Crystal, Space group, Case, expt., Theory, Calculated minimum direct band gap [eV]
BiTeCl, P6₃mc, +1.6% biaxial strain in the (0001) plane, "unstrained BiTeCl (polar hexagonal layered, P63mc): band gap 0.7 eV (optical spectroscopy)", PBE0, 2.237